DFT results

r2SCAN predicts that CaBeF₄ in I4₁/a (sheared by +3.6% between the [110] and [001] axes) has a softest optical mode frequency at q = 0 (negative if unstable) of 140.8 cm⁻¹, an ε∞ (isotropic average) of 2.137 and a n_avg (long-wavelength limit, mean over directions) of 1.462. When unstrained CaBeF4 (I41/amd) is measured, the refractive index is 1.388 (at 589 nm, least principal value).
PBEsol gives MgCd₅Te₆ in C222 (sheared by +1.5% between the [010] and [001] axes) a softest optical mode frequency at q = 0 (negative if unstable) of 33.76 cm⁻¹.
PET-OMAD-S (machine-learned potential) gives CaYGe2 in Amm2 (remark: without LO-TO splitting) a highest-frequency Γ mode without LO–TO splitting of 220 cm⁻¹.
vdW-DF3-opt1 predicts that ordered HfPtSe₃.₅Te₀.₅ in P3m1 (pressure: 4 GPa) has a computed band-gap energy of 0.00 eV.
MACE-MPA-0 (machine-learned potential) gives WMo₂ in P1̄ a volume of 15.8 Å³ per atom.
r2SCAN+D3(BJ) predicts that Ca₂AlTaO₆ in Fm3̄m has a computed band-gap energy of 4.16 eV.
HSE06+D3(BJ) predicts that HfSnS₄ in P3m1 ((0001) plane strained biaxially by +0.75%) has a computed band-gap energy of 2.01 eV.
PBEsol gives Pb₃ZnSnTe₅ in R3m (constrained to the Pb₃CdSnTe₅ lattice) (remark: without LO-TO splitting) a highest-frequency Γ mode without LO–TO splitting of 127 cm⁻¹.
PBEsol gives rhombohedral KNbO₃ ((101̄0) plane strained biaxially by +1%) (remark: without LO-TO splitting) a highest-frequency Γ mode without LO–TO splitting of 584 cm⁻¹. In the lab, unstrained KNbO3 (R3m) shows a highest zone-centre phonon of 600 cm⁻¹ (A1(TO) frequency).
rev-vdW-DF2 gives 1T-SnSSe (+3% strain applied along the [112̄0] axis) a computed direct band gap of 0.845 eV.
HSE06 gives CdSnGeO4 in Pmc21 a softest optical mode frequency at q = 0 (negative if unstable) of 63.03 cm⁻¹.
PBEsol gives Ga₃B₂P₃Sb₂ in R3m ((0001) plane strained biaxially by +0.5%) (remark: without LO-TO splitting) a highest-frequency Γ mode without LO–TO splitting of 678 cm⁻¹.
MS-B86bl predicts that Hf₄AlPb in I422 (remark: doubtful) has an excess enthalpy over a mechanical mixture of I4/mcm Hf₂Pb and I4/mcm Hf₂Al of -30.77 meV/atom.
PBEsol predicts that tetragonal PbTiO3 in P4mm (remark: doubtful: two programs disagree under PBEsol) has a static dielectric constant of 62.1. In experiments on it, the static permittivity is 200 (tetragonal perovskite, 298 K).
HSE06 gives ScYO2 in R-3m a computed band-gap energy of 0.00 eV.
WC gives ordered Ba₀.₅Ca₀.₅MoO₄ in I4̄ a computed band-gap energy of 3.44 eV.